DFT results

Task: estimate the DFT-r2SCAN result for AlCoNiPt [Pmmm] (remark: doubtful: it includes the strain energy of another functional's geometry).
Answer: ΔHf -0.50 eV atom⁻¹

Q: What does PET-OMAD-S (machine-learned potential) give for NbO8Zr3 [I4/mmm] (at 1.5 GPa)?
A: The mean atomic volume is 10.6 Å^3/atom.

Q: What does CHGNet 0.3.0 (machine-learned potential) give for Zr3WO8 [P1]?
A: The mean atomic volume is 12.3 Å^3/atom.

Q: What does DFT (LDA) give for CuTh2 [I4/mcm]?
A: The average DOS within approximately ±0.2 eV of the Fermi level is 1.158 states/eV per atom.

Q: What does DFT-HSE06 give for Zn2SSe [P3m1]?
A: The calculated direct gap Eg,dir is 2.733 eV.

Q: What does PET-OMat-S (machine-learned potential) give for ZrTi2CoSi4 [Pmm2]?
A: The lowest Γ-point phonon frequency excluding acoustic modes (imaginary reported as negative) is 31.88 cm-1.

Q: What does PET-OMat-S (machine-learned potential) give for α-titanium [P6_3/mmc] (remark: without LO-TO splitting)?
A: The highest phonon wavenumber at q = 0 (without LO–TO splitting) is 241 cm-1.

Q: What does HSE06@PBE give for HgSe4Zn3 [Pm]?
A: The calculated energy gap is 1.46 eV.

Q: What does rev-vdW-DF2 give for ReSeSnTe3 [P3m1]?
A: The calculated energy gap is 0.00 eV.

Task: estimate the DFT-PBE result for N2NbTa [C2/m] (at 3 GPa).
Answer: mean atomic volume 10.7 Å^3/atom

Task: estimate the PET-OMAD-S (machine-learned potential) result for CHfNbSi [R3m].
Answer: lowest Γ-point phonon frequency excluding acoustic modes (imaginary reported as negative) 131.1 cm-1

Q: What does rigid-ion Morse (force field) give for tetragonal BTO (+2% biaxial strain in the (001) plane) (remark: doubtful)?
A: The mean atomic volume is 13.1 Å^3/atom.
When unstrained BaTiO3 (P4mm) is measured, the volume is 12.86 Å³/atom (diffraction).